When P_{Se} in trigonal InGa3SeS3 [P3m1, No. 156] (1 of 4 replaced) is calculated with PBEsol+D3(BJ), the calculated gap between filled and empty levels is 0.000 eV.
We ran PBE+D3(BJ) on V_{Sn}× in trigonal zirconium tin selenide ZrSnSe4 [P-3m1, No. 164] (pure-element reservoirs, 24-atom supercell) and found that its formation energy is 3.06 eV.
Experiment gives unstrained AlAs (cubic, F-43m) a band gap of 2.16 eV (indirect). When orthorhombic aluminum arsenide AlAs [Imm2, No. 44] (at a (110) biaxial strain of -1.6%) is calculated with DFT-PBEsol, the calculated widest gap near the Fermi level is 1.101 eV and the calculated gap between filled and empty levels is 1.101 eV.
When Ta_{Sc} in B2 ScAl [Pm-3m, No. 221] (1 of 16 replaced) is calculated with SCAN, the density of states within about 0.4 eV of the Fermi level is 0.515 states/eV per atom.
We ran PBE+D3(BJ) on HfSTe [P3m1] and found that its density of states within about 0.4 eV of the Fermi level is 0.246 states/eV per atom.
We ran DFT-PBEsol on YAl7N8 [Cmmm] and found that its lattice constant a is 5.915 Å, its lattice constant b is 8.313 Å and its lattice constant c is 5.942 Å.
We ran DFT-PBEsol on the (10-10) surface of trigonal NiZnGa2 intermetallic [P-3m1, No. 164] (film thickness 13.3 Å) and found that its work function is 4.27 eV.
We ran DFT-PBEsol on V_{Cl}× (next to 2 Ti) in orthorhombic HfTiN2Cl2 [Pmm2, No. 25] (24-atom supercell) (remark: doubtful: the moment doesn't fit the electron count, so bands are partly filled on this k-mesh) and found that its calculated widest gap near the Fermi level is 1.012 eV and its calculated gap between filled and empty levels is 0.000 eV.
When a freestanding sheet of monoclinic Mo2S3Te [Cm, No. 8] (2 monolayers) is calculated with PBE+D3(BJ), the calculated smallest direct gap is 0.702 eV.
When a trigonal lutetium copper sulfide LuCuS2(11-20) slab [P3m1, No. 156] (film thickness 7.6 Å) is calculated with DFT-PBE, the electron affinity is 2.81 eV.
When a rhombohedral CdMnSeTe(11-20) slab [R3m, No. 160] (film thickness 8.7 Å) is calculated with DFT-PBE (remark: not the ground state), the net magnetic moment is 1.25 μB/atom.
We ran PW91 on a rhombohedral silver bismuth sulfide AgBiS2(11-20) slab [R-3m, No. 166] (film thickness 8.1 Å) (remark: doubtful: it includes the strain energy of another functional's geometry) and found that its surface energy is 0.28 J/m2.
When the (110) surface of ZnSe (F-43m) is measured, the ionisation energy is 6.82 eV ((110) face, photothreshold). We ran HSE06@PBE on a zinc-blende ZnSe(110) slab [F-43m, No. 216] (film thickness 12.0 Å) and found that its ionization energy is 6.34 eV.
As measured, CrTe2 (P-3m1) has a saturation moment per atom of 0.5667 μB. When 1T-CrTe2 is calculated with optB88-vdW, the net magnetic moment is 0.81 μB/atom.
Experiment gives bulk PbBr2 (Pnma) a band gap of 4.23 eV (from exciton spectrum). When a freestanding sheet of orthorhombic lead bromide PbBr2 [Cmce, No. 64] (4 monolayers) is calculated with rev-vdW-DF2, the calculated band gap is 2.48 eV.
We ran DFT-PBEsol on a trigonal lithium aluminum sulfide LiAlS2(11-20) slab [P3m1, No. 156] (film thickness 11.3 Å) and found that its electron affinity is 3.70 eV.
We ran DFT (LDA) on a sheet of InS [R3m] (1 layer) and found that its ionization energy is 6.61 eV.
When P_{As}× (next to 1 Al and 3 In) in monoclinic In4Al3P5As2 [Cm, No. 8] (42-atom supercell) is calculated with HSE06@PBE, the calculated widest gap near the Fermi level is 1.810 eV and the calculated gap between filled and empty levels is 1.810 eV.
We ran DFT-PBEsol on orthorhombic magnesium cadmium oxide Mg4CdO5 [Immm, No. 71] and found that its lattice constant a is 3.040 Å, its lattice constant b is 4.359 Å, its lattice constant c is 15.39 Å, its density is 4.717 g/cm³, its mean distance to the nearest neighbour is 2.102 Å and its mean distance from Cd to its 6 nearest neighbours is 2.270 Å.
Measurements on undoped Y2O3 (cubic, Ia-3) find a band gap of 5.6 eV. When a neutral O vacancy (site 3 of 5) in monoclinic Y2O3 [C2/m] (30-atom cell) is calculated with BLYP, the calculated widest gap near the Fermi level is 2.803 eV and the calculated gap between filled and empty levels is 1.034 eV.
When a trigonal Al2AsSb(11-20) slab [P3m1, No. 156] (film thickness 6.3 Å) is calculated with PET-OMat-S (machine-learned potential), the surface energy is 0.52 J/m2.
We ran DFT-PBE on Ru substituting for Ir in Ir2Zn11 [I-43m] (1 in 4) (remark: doubtful: it includes the strain energy of another functional's geometry) and found that its substitution energy is 0.58 eV.
In experiments on SrO (Fm-3m), the electron affinity is 1 eV. We ran DFT-PBEsol on a rock-salt SrO(001) slab [Fm-3m, No. 225] (film thickness 7.7 Å) and found that its electron affinity is 1.18 eV.
When Ge_{Sb} in monoclinic Na9Sb2P [C2/m, No. 12] (1 of 4 replaced) is calculated with DFT-PBEsol (remark: doubtful: the moment doesn't fit the electron count, so bands are partly filled on this k-mesh), the net spin moment of the cell is 0.777 μB and the largest spin moment on one atom is 0.159 μB.